Simulation summary

## Pt3Ge2 (platinum germanide) [Cmcm]
r2SCAN meta-GGA results
B0: 188 GPa

## MgIn2O4 [Imma]
r²SCAN+rVV10 results
B0: 160 GPa

## Li4Ni3Ti3Nb2O16 [Cm]
r²SCAN+U results
B0: 137 GPa

## Sc4SiS2 [Cmcm]
r2SCAN meta-GGA results
B0: 95 GPa

## Li4MnSn2Se7 (lithium manganese tin selenide) [Cc]
r2SCAN meta-GGA results
B0: 31 GPa

## Zr2CuSb3 (zirconium copper antimonide) [P-4m2]
r2SCAN meta-GGA results
B0: 98 GPa

## ordered Cd0.8Zn0.2S [R3m]
r2SCAN meta-GGA results
B0: 63 GPa

## dysprosium manganite [Pnma]
r²SCAN+U results
B0: 177 GPa
lab value: bulk modulus 170 GPa (orthorhombic perovskite, 300 K, synchrotron powder XRD in diamond anvil cell)